{"compound": "MoPt2", "space_group": "Immm", "method": "GGA-PBEsol", "volume [Å³ per atom]": 14.9, "expt.": "volume = 14.77 Å³/atom (diffraction)"}
{"compound": "KLiSeO4", "space_group": "Imm2, no. 44", "method": "HSE06", "volume [Å³ per atom]": 18.6}
{"compound": "radium oxide", "space_group": "P63/mmc, no. 194", "method": "HSE06", "volume [Å³ per atom]": 22.5}
{"compound": "AuAlS2", "space_group": "Ibam, no. 72", "method": "PET-OMat-S+D3(BJ) (machine-learned potential)", "volume [Å³ per atom]": 20.8}